First-principles data

hexagonal La2O3 (P-3m1) by vdW-DF-cx => volume 16.0 Å³ per atom; vs experiment: La2O3 (Ia-3): volume 18.62 Å³/atom (diffraction)
AsSeI (No. 14) by PBE0 (remark: it relaxed far from the starting structure) => volume 35.9 Å³ per atom; vs experiment: volume 30.09 Å³/atom (diffraction)
double perovskite Cs2NaFeCl6 (Fm-3m) by DFT (PBE) => volume 29.1 Å³ per atom; vs experiment: volume 27.64 Å³/atom (300 K, diffraction)
cubic RbBH4 (No. 216) by vdW-DF2 => volume 14.3 Å³ per atom